First-principles data

| Compound | Space group | System | Method | Result | lab value |
|---|---|---|---|---|---|
| ScZrNi<sub>2</sub> | Fm-3m, #225 | (110) surface, 11.1 Å film | r2SCAN+rVV10 | work function 3.68 eV | - |
| Co2Ge3 | - | (010) film, about 10 Å thick | vdW-DF3-opt1 | density of states within about 0.2 eV of the Fermi level 0.449 states/eV per atom | - |
| Fe8Ni | I4/mmm | (110) surface, 11.9 Å film | r²SCAN | surface energy 2.64 J/m2 | - |
| ordered Cd<sub>0.2</sub>Zn<sub>0.8</sub>S | Cm, #8 | - | GW (G₀W₀@PBEsol) | theoretical widest gap near the Fermi level 2.594 eV; theoretical gap between filled and empty levels 2.594 eV | Cd0.2Zn0.8S (alloy, F-43m): band gap = 3.25 eV (film, 190 nm, optical absorption) |